Computed values

When Nb$_{4}$Mo (I4/m, no. 87) is calculated with PET-OMAD-S (machine-learned potential) (remark: without LO-TO splitting), the ω$_{max}$(Γ) is 212 1/cm.
When Gd$_{2}$Co$_{5}$IrPt$_{4}$ (Immm, no. 71) is calculated with HISS (remark: doubtful: the cell isn't fully relaxed), the net magnetic moment μ is 2.21 μB per atom.
When RbTcF$_{6}$ (Fm-3m, no. 225) ((110) plane strained biaxially by +3%, remaining dimensions unchanged) is calculated with HSE (remark: doubtful), the computed band-gap energy is 2.15 eV.
We ran HSE on Hf2Ti3N4 (P-3m1) (remark: doubtful: it includes the strain energy of another functional's geometry) and found that its enthalpy of formation is -1.64 eV atom⁻¹.
We ran M11-L on AuCoS2 (P63/mmc) and found that its direction-averaged hole mass m$_{h}$ (harmonic mean) is 0.590 m₀.
We ran r²SCAN on Zr$_{2}$S$_{2}$SeTe (P3m1, no. 156) (biaxially strained by +1% in the (0001) plane) and found that its DOS within ~0.2 eV of E$_{F}$ is 0.227 states/eV per atom.
When InB$_{4}$NAs$_{4}$ (R3m, no. 160) (biaxially strained by -2.4% in the (10-10) plane) is calculated with vdW-DF2, the atomic volume is 14.8 Å^3/atom.
We ran r²SCAN on indium(I) selenide (In$_{2}$Se) (P-3m1, no. 164) (lattice fixed to that of In$_{2}$Te) (remark: without LO-TO splitting) and found that its ω$_{max}$(Γ) is 93 1/cm.
When LaTi$_{2}$CoIr (Cmcm, no. 63) is calculated with HSE, the shear sound speed (polycrystalline) is 1.724 km/s and the Θ$_{D}$ (elastic) is 219.4 K.
We ran r²SCAN on L12 PtNi$_{3}$ (Pm-3m, no. 221) (biaxially strained by +1% in the (110) plane) and found that its computed band-gap energy is 0.00 eV.
We ran r²SCAN on Ti$_{2}$V$_{3}$C$_{4}$ (C2/m, no. 12) (at 4 GPa) and found that its DOS within ~0.2 eV of E$_{F}$ is 0.405 states/eV per atom.
When Ge$_{2}$Si (Imm2, no. 44) (-3% axial strain in the [001] direction) is calculated with LDA (remark: doubtful: the gap is so narrow that the bands may be crossed or inverted), the computed band-gap energy is 0.13 eV.
When Mg2CdZn3Se6 (P3m1) is calculated with HLE17, the computed direct band gap is 2.164 eV.
When Cd$_{4}$SnS$_{3}$Se$_{2}$ (Imm2, no. 44) (lattice fixed to that of Pb$_{4}$SnS$_{3}$Se$_{2}$) is calculated with PET-OMAD-S (machine-learned potential), the wavenumber of the lowest-lying optical phonon at the Brillouin zone centre (negative if imaginary) is -113.3 1/cm.
When LaScN2 (R3m) is calculated with r²SCAN, the atomic volume is 14.8 Å^3/atom.
In experiments on InP (F-43m), the highest zone-centre phonon is 305 cm⁻¹ (zinc blende, single crystal, 300 K, Raman scattering). We ran GGA-PBEsol on zinc-blende indium phosphide (remark: without LO-TO splitting) and found that its ω$_{max}$(Γ) is 295 1/cm.